First-principles data

Compound; Symmetry; Case; Theory; Remark; Result; expt.
tetragonal CsPbBrCl₂; P4/mmm; +0.75% uniaxial strain along [001]; r2SCAN; -; calculated smallest direct gap 2.003 eV; unstrained CsPbBrCl2 (alloy, Pnma): band gap 2.88 eV
tetragonal Sn₂MgO₃; P4/nmm; -; HSE06@PBE; -; calculated smallest direct gap 2.546 eV; -
Li2FeO3; Cmc21; +2% biaxial strain in the (100) plane; PBEsol0; -; "calculated smallest direct gap 3.095 eV; largest spin moment on one atom 3.322 μB"; -
In3GaTe4; -; sheet, on the lattice of In3GaSe4; HSE06@PBE; -; calculated smallest direct gap 1.534 eV; -
Al₅InTe₃Se₃; -; 2D form, +2% biaxial strain in its plane; HSE06@PBE; -; calculated smallest direct gap 2.271 eV; -
monoclinic InGaAlN₃; P2₁; -; GW (G₀W₀@PBE); -; calculated smallest direct gap 2.638 eV; -
tetragonal TaNbO₅; I4mm; at 6 GPa; RPBE; -; calculated smallest direct gap 1.478 eV; -
orthorhombic SrLuCuS₃; Cmcm; -; PBE; -; calculated smallest direct gap 1.496 eV; -
monoclinic Si₄Ge₃Sn; Pm; +1% biaxial strain in the (001) plane; HSE06; doubtful: the step to a band edge, which was taken from another method's bands, may not hold here; calculated smallest direct gap 0.762 eV; -
hexagonal W₃MoSe₈; P6̄m2; +1.5% uniaxial strain along [1-100]; rev-vdW-DF2; -; calculated smallest direct gap 1.186 eV; -
cubic Na₃OCl; Pm3̄m; -; PBE0; -; calculated smallest direct gap 4.441 eV; -
trigonal Mo₂SeTe₃; P3m1; -; GW (G₀W₀@PBE); doubtful; calculated smallest direct gap 1.253 eV; -